{"formula": "HfMnAu4", "sg": "C2/m", "case": "+3% shear strain between [010] and [100]", "xc": "HISS", "calculated band gap [eV]": 0.00}
{"formula": "RuB", "sg": "I41md", "xc": "r²SCAN", "density [g/cm³]": 9.177, "mean distance to the nearest neighbour [Å]": 2.168, "lattice constant a [Å]": 2.835, "lattice constant c [Å]": 10.08, "shortest distance from Ru to another atom [Å]": 2.168}
{"formula": "InAl3AsSb3", "sg": "R3m", "case": "on the lattice of InAl3PSb3", "xc": "SevenNet-0 (machine-learned potential)", "remark": "without LO-TO splitting", "highest zone-center phonon [cm-1]": 310}
{"formula": "RuY2Si", "sg": "Amm2", "xc": "r²SCAN", "formation energy [eV/atom]": -0.68}
{"formula": "Mg7S2Se3Te2", "sg": "R3m", "case": "-1% biaxial strain in the (0001) plane", "xc": "GGA-PBEsol", "calculated smallest direct gap [eV]": 1.224}
{"formula": "K3RbPd2O4", "sg": "Cm", "xc": "r²SCAN", "mean distance from Rb to its 17 nearest neighbours [Å]": 3.214, "mean distance from K to its 17 nearest neighbours [Å]": 3.207}
{"formula": "CsRbHgGeSe4", "sg": "I222", "xc": "PET-OMAD-S (machine-learned potential)", "shear modulus (Hill average) [GPa]": 9.80, "Young's modulus (Hill average) [GPa]": 25.47, "highest zone-centre vibration of the computed cell [cm⁻¹]": 259.8, "energy of mixing from Rb2HgGeSe4 and Cs2HgGeSe4 in the I-42m structure [meV/atom]": 2.406, "Poisson's ratio (Hill average)": 0.299, "longitudinal speed of sound in a polycrystal [km/s]": 2.482}
{"formula": "VW3NbC5", "sg": "P3m1", "xc": "PET-OMat-S (machine-learned potential)", "elastic constant C44 [GPa]": 156.9, "Poisson's ratio (Hill average)": 0.253, "longitudinal speed of sound in a polycrystal [km/s]": 7.088, "transverse speed of sound in a polycrystal [km/s]": 4.077, "elastic Debye temperature [K]": 614.8}
{"formula": "SnMo6Ge", "sg": "Pm-3", "xc": "GGA-PBEsol", "formation energy [eV/atom]": -0.08}
{"formula": "Al5P3As2", "sg": "Cm", "xc": "r²SCAN", "formation energy [eV/atom]": -0.70}
{"formula": "SnMn4Y2Si3", "sg": "Amm2", "xc": "GGA-PBEsol", "magnetic moment [μB/atom]": 0.71}
{"formula": "GaSrP", "sg": "P3m1", "xc": "PET-OMat-S+D3(BJ) (machine-learned potential)", "lowest optical phonon at the zone centre (negative if imaginary) [cm⁻¹]": 133.6}
{"formula": "InGa3N4", "sg": "Amm2", "case": "+2% biaxial strain in the (001) plane", "xc": "r²SCAN", "longest distance from In to its first shell of neighbours [Å]": 2.131, "strain normal to the (001) plane [%]": -2.340}
{"formula": "InV2N", "sg": "P63/mmc", "case": "on the lattice of Ti2InN", "xc": "LDA", "density of states within about 0.2 eV of the Fermi level [states/eV per atom]": 0.965}
{"formula": "CdCuAgGeS4", "sg": "I-4", "xc": "LDA", "calculated smallest direct gap [eV]": 0.315}
{"formula": "GeC", "sg": "P42/mnm", "xc": "HSE", "volume [Å³/atom]": 12.4}
{"formula": "SnAg2Au", "sg": "P3m1", "xc": "WC", "calculated band gap [eV]": 0.00}
{"formula": "Ca3As2P", "sg": "P-62m", "case": "-0.75% uniaxial strain along [0001]", "xc": "GGA-PBEsol", "lowest optical phonon at the zone centre (negative if imaginary) [cm⁻¹]": 93.61}
{"formula": "PtMoTa2", "sg": "Fm-3m", "xc": "TM", "density of states within about 0.2 eV of the Fermi level [states/eV per atom]": 1.021, "mean Fermi velocity [10⁵ m/s]": 3.761}
{"formula": "NOF", "sg": "P212121", "case": "at 4.5 GPa", "xc": "PET-OMat-S+D3(BJ) (machine-learned potential)", "remark": "doubtful: it relaxed to a cell whose proportions differ from the given one's by over 8%; without LO-TO splitting", "highest zone-center phonon [cm-1]": 2104}
{"formula": "AlCu2Sr2", "sg": "Immm", "xc": "GGA-PBEsol", "bulk modulus [GPa]": 35}
{"formula": "SrCaSeTe", "sg": "R3m", "xc": "WC", "bulk modulus [GPa]": 45}
{"formula": "BaPdAgGa", "sg": "R3m", "xc": "r2SCAN+SOC", "density of states within about 0.2 eV of the Fermi level [states/eV per atom]": 0.557, "mean Fermi velocity [10⁵ m/s]": 5.637}
{"formula": "Ca3GeO", "sg": "Imma", "xc": "MACE-MPA-0 (machine-learned potential)", "lowest optical phonon at the zone centre (negative if imaginary) [cm⁻¹]": -47.48}
{"formula": "zincblende ZnTe", "case": "+4.5% shear strain between [110] and [001]", "xc": "GGA-PBEsol", "calculated smallest direct gap [eV]": 1.072, "experimental value": "unstrained ZnTe (F-43m): band gap = 2.39 eV (2 K)"}
{"formula": "3R-WS2", "sg": "R3m", "xc": "r2SCAN+D3(BJ)", "remark": "without LO-TO splitting", "highest zone-center phonon [cm-1]": 439, "experimental value": "WS2 (P63/mmc): highest zone-centre phonon = 438.3 cm⁻¹ (powder, 300 K, infrared reflectance)"}
{"formula": "Zr2B", "sg": "R-3m", "xc": "r2SCAN+rVV10+SOC", "volume [Å³/atom]": 16.9}
{"formula": "LiHBrI", "sg": "Pm", "xc": "GGA-PBEsol", "formation energy [eV/atom]": -0.82}
{"formula": "Na2Cd2F4BrCl", "sg": "I4mm", "xc": "SevenNet-0 (machine-learned potential)", "shear modulus (Hill average) [GPa]": 4.45, "Young's modulus (Hill average) [GPa]": 12.57, "elastic constant C11 [GPa]": 44.66, "elastic constant C12 [GPa]": 18.39, "elastic constant C13 [GPa]": 16.03, "elastic constant C33 [GPa]": 30.84}
{"formula": "RuWVTa", "sg": "P4mm", "case": "-4.5% uniaxial strain along [110], other dimensions held", "xc": "r²SCAN", "density of states within about 0.2 eV of the Fermi level [states/eV per atom]": 0.416, "mean Fermi velocity [10⁵ m/s]": 3.887, "energy relative to the unstrained cell [meV/atom]": 42.08, "uniaxial stress, positive in tension [GPa]": -20.51}
{"formula": "Zn3MgSe2Te2", "sg": "P3m1", "case": "-1.2% biaxial strain in the (0001) plane", "xc": "r²SCAN", "remark": "without LO-TO splitting", "highest zone-center phonon [cm-1]": 312}
{"formula": "Al2Ba2O5", "sg": "C2/m", "xc": "r²SCAN", "electron effective mass [m_e]": 0.77}